formula & space group & case & method & average volume per atom [Å³ per atom] & experimental value \\
\hline
Zr$_2$Ni & I4/mcm & under 1.5 GPa & GGA-PBE & 18.2 & Zr2Ni (I4/mcm) at ambient pressure: volume 18.32 Å³/atom (diffraction) \\
zinc-blende CdS & F-43m & at 0.5 GPa & GGA-PBEsol & 24.4 & CdS (F-43m) at ambient pressure: volume 24.81 Å³/atom (diffraction) \\
bcc tantalum & - & under 3 GPa & optB88-vdW & 17.9 & Ta (Im-3m) at ambient pressure: volume 18.01 Å³/atom (diffraction) \\
lithium fluoride (LiF) & - & - & LAK & 7.9 & volume 8.17 Å³/atom (diffraction) \\